1. Ru5Co3 [P3m1]: HSE06 net magnetic moment 0.99 μB per atom
2. GaAl2C(10-10) slab [P63/mmc], 10.6 Å thick film: PBEsol surface energy 1.53 J/m²
3. B2 MnPd [Pm-3m], silver replacing palladium (Ag_Pd), 1/16 substitution: HSE03 (remark: doubtful: the result may have an error that comes from the set-up or the analysis) largest spin moment on one atom 4.408 μB
4. Zr3GeO8 [P-43m]: HSE06 volume 10.7 Å³ per atom [expt.: Zr3GeO8 (I-42m): volume = 10.91 Å³/atom (diffraction)]
5. ordered CuAlSe1.5Te0.5 [C2], bismuth replacing selenium (Bi_Se) (site 2 of 2), 1/12 substitution: r2SCAN lattice constant a 12.72 Å, lattice constant b 5.725 Å, lattice constant c 5.743 Å, mean distance from the doped site to its 4 nearest neighbours 2.644 Å, change in volume per atom 2.087 %
6. CuMn2GeO6 [R3]: optPBE-vdW (remark: doubtful: it includes the strain energy of another functional's geometry) formation energy -1.58 eV per atom
7. Ga5Al2P3Sb4 [Cm], germanium replacing antimony (Ge_Sb) (site 2 of 4), 1/12 substitution: r2SCAN calculated gap between filled and empty levels 0.000 eV
8. MoPt2SiGe2(010) slab [Pmc21], 9.3 Å thick film: mBEEF density of states within about 0.2 eV of the Fermi level 0.468 states/eV per atom
9. TiSnPtS4Se2 [Cm]: LDA (remark: doubtful: it includes the strain energy of another functional's geometry) energy of mixing from Sn2PtS4Se2 and Ti2PtS4Se2 in the Cm structure 14.49 meV/atom
10. Y5PtS4(100) slab [I4/mmm], 7.8 Å thick film: r2SCAN+SOC work function 2.96 eV
11. Mg4LaCu [P-62m], tin replacing magnesium (Sn_Mg) (next to 2 Cu, 2 La and 8 Mg), 1/24 substitution: PBEsol density of states within about 0.4 eV of the Fermi level 0.586 states/eV per atom
12. Ca2Mg3Pd [R-3m]: MS-B86bl (remark: doubtful: it includes the strain energy of another functional's geometry) formation energy -0.26 eV per atom
13. Sn2As2Se5 [P-3m1], sulfur replacing selenium (S_Se) (next to 3 As), 1/20 substitution: HSE06 (remark: doubtful: it includes the strain energy of another functional's geometry) substitution energy 0.17 eV
14. NbRuP(001) slab [Pnma], 14.3 Å thick film: HSE06 calculated band gap 0.00 eV
15. monoclinic nickel tungstate, lithium replacing nickel (Li_Ni), 1/4 substitution: r2SCAN (remark: not the ground state; doubtful: two programs disagree under PBEsol) substitution energy -0.64 eV
16. Sc3InAl2N6 [Pm], zirconium replacing scandium (Zr_Sc) (site 2 of 3), 1/6 substitution: LDA (remark: doubtful: it includes the strain energy of another functional's geometry) substitution energy 0.80 eV
17. CsBeBr3 [R3m], selenium replacing bromine (Se_Br), 1/27 substitution: r2SCAN substitution energy 2.52 eV
18. ordered In0.5Al0.25Ga0.25Se [Pm]: AM05 mean electron effective mass 0.24 electron masses
19. TaCo2Ni [I-4m2], (100) surface, 7.2 Å film: PBEsol density of states within about 0.2 eV of the Fermi level 1.185 states/eV per atom, spin polarisation near the Fermi level -33.94 %, largest spin moment on one atom 1.524 μB
20. Li2UN2 [P-3m1], (11-20) surface, 6.9 Å film: PBEsol+SOC density of states within about 0.2 eV of the Fermi level 0.993 states/eV per atom, largest spin moment on one atom 1.471 μB, largest orbital moment on one atom, in size 1.269 μB
21. La2Rh3ZnSi4 [P-4m2]: PBEsol density of states within about 0.4 eV of the Fermi level 0.623 states/eV per atom
22. Ba3Sr3Ta2N6 [Pm]: SG4 calculated band gap 0.83 eV
23. LuSi2NbO8 [I-4], neutral oxygen-site vacancy (V_O) (site 1 of 2), 60-site supercell: HSE12 calculated widest gap near the Fermi level 2.340 eV, calculated gap between filled and empty levels 2.311 eV
24. In7GaAs4Sb4 [Pm], Se substituting for As (site 4 of 4), 1 in 8: HSE06 calculated gap between filled and empty levels 0.000 eV
25. Au5Zn4Ge(110) slab [P4/mmm], 9.1 Å thick film: PBEsol (remark: doubtful) density of states within about 0.2 eV of the Fermi level 0.297 states/eV per atom
26. PrPd2Si2 [I4/mmm]: PBEsol (remark: not the ground state) volume 17.1 Å³ per atom
27. La3W2N6 [I4/mmm]: r2SCAN formation energy -1.31 eV per atom
28. ScHfN [P3m1], (11-20) surface, 4.8 Å film: optB88-vdW (remark: doubtful: it includes the strain energy of another functional's geometry) surface energy 2.08 J/m²
29. SrBi2ZrO6 [R3]: SevenNet-l3i5 (machine-learned potential) (remark: doubtful: the cell is unstable against strain in DFT) elastic constant C44 27.10 GPa, Poisson's ratio (Hill average) 0.384, longitudinal speed of sound in a polycrystal 3.835 km/s, transverse speed of sound in a polycrystal 1.664 km/s, elastic Debye temperature 220.9 K
30. K2Ag2GeSe4 [Fddd]: DD-r2SCANH calculated widest gap near the Fermi level 2.379 eV, calculated gap between filled and empty levels 2.379 eV [expt.: K2Ag2GeSe4 (orthorhombic): band gap = 2.0 eV]
31. ScBi2S4Br [C2/m], neutral bismuth-site vacancy (V_Bi), 48-site supercell: DD-r2SCANH calculated widest gap near the Fermi level 1.355 eV, calculated gap between filled and empty levels 1.237 eV, net spin moment of the cell 1 μB
32. Sc5Ir4In [P4/mmm], (110) surface, 8.8 Å film: r2SCAN work function 3.97 eV